Computed values

crystal; space group; system; theory; remark; result; measured
ScTiSbO6; P2_1; -; r²SCAN+rVV10; -; energy of formation -2.9 eV per atom; -
NbFeB2; Pnma; -; PBEsol+DMFT at 600 K with a fixed double counting, paramagnetic; -; "paramagnet's gap by DMFT 0.0 eV; mass enhancement by DMFT 2.05; electronic heat capacity coefficient γ by DMFT, per formula unit 20.0 mJ/(mol K²); largest instantaneous local moment along one axis by DMFT 1.89 μB; paramagnet's largest lasting local moment along one axis by DMFT 0.79 μB"; -
Ni4CoGeO8; F-43m; -; r²SCAN+U; -; net moment 0.2 μB per atom; -
ScWAs3; Cm; -; r²SCAN+rVV10; -; "density 8.19 g/cm³; energy above competing phases 89 meV/atom; cohesive energy 4.97 eV/atom; states at Fermi level 0.35 per eV per atom"; -
Na7CaTi8Te16; P-3m1; (10-10) surface; r²SCAN; -; surface energy 0.4 J/m²; -
CaC2 (calcium dicarbide); P2; -; r²SCANh; -; energy of formation -0.1 eV per atom; CaC2 (I4/mmm): formation enthalpy = -0.2066 eV/atom (298 K)
Mn5Ir3; Pbam; -; r²SCAN; -; "density 12.80 g/cm³; energy above competing phases 2 meV/atom; cohesive energy 5.10 eV/atom; states at Fermi level 0.42 per eV per atom"; -
Co3AlO6; R3; -; HSE06; -; calculated band gap 3.8 eV; -
SrO (strontium monoxide); I-43d; -; r²SCAN; -; calculated band gap 2.8 eV; SrO (Fm-3m): band gap = 5.7 eV
Mo19O48; P2; -; r²SCAN+U; -; calculated band gap 0.9 eV; -
SnIr2O7; C222_1; -; r²SCAN+rVV10; the magnetic order is undecided; net moment 0.1 μB per atom; -
Fe4CoNiPd2Al8; I4/mmm; -; r²SCAN; -; net moment 0.2 μB per atom; -
CaMo4Au2; R-3m; -; r²SCAN; -; energy of formation -0.3 eV per atom; -
ice XI (dihydrogen monoxide); -; -; HSE06+D3; -; net moment 0.0 μB per atom; -
Nb4B; Pmmm; -; r²SCAN; -; volume 15 Å³ per atom; -
Fe2Pd3CuAl6; P4/mmm; -; r²SCAN; -; bulk modulus 151 GPa; -